{"formula": "Na6AtBr5", "sg": "C2/m, monoclinic", "xc": "r2SCAN+rVV10 shifted to the HSE06 gap", "direct optical absorption onset E_onset at 1 μm⁻¹ [eV]": 4.64, "calculated optical absorption onset relative to Eg [eV]": 0.10, "direct optical absorption onset E_onset at 10 μm⁻¹ [eV]": 5.78, "optical absorption coefficient for vertical transitions at a wavelength of 589 nm [per μm]": 0.00, "η_max of an ideal 0.5 μm thick solar cell (direct transitions only) [%]": 0.0}
{"formula": "Ag4Au3In", "sg": "Immm, orthorhombic", "xc": "DFT (r2SCAN)", "heat of formation [eV/atom]": -0.1}
{"formula": "CrB", "sg": "Cmcm, orthorhombic", "xc": "DFT (r2SCAN)", "mean atomic volume [Å³ per atom]": 8, "measured": "volume 8.50 Å³/atom (diffraction)"}
{"formula": "AgMg4(AsO4)3", "sg": "I-42d", "xc": "DFT (r2SCAN)", "bulk/shear modulus ratio": 2.04, "longitudinal elastic wave velocity (vl) [km/s]": 6.75, "transverse acoustic velocity [km/s]": 3.67, "average speed of sound [km/s]": 4.10, "Debye temperature (ΘD) [K]": 544, "minimum lattice thermal conductivity [W m⁻¹ K⁻¹]": 1.6}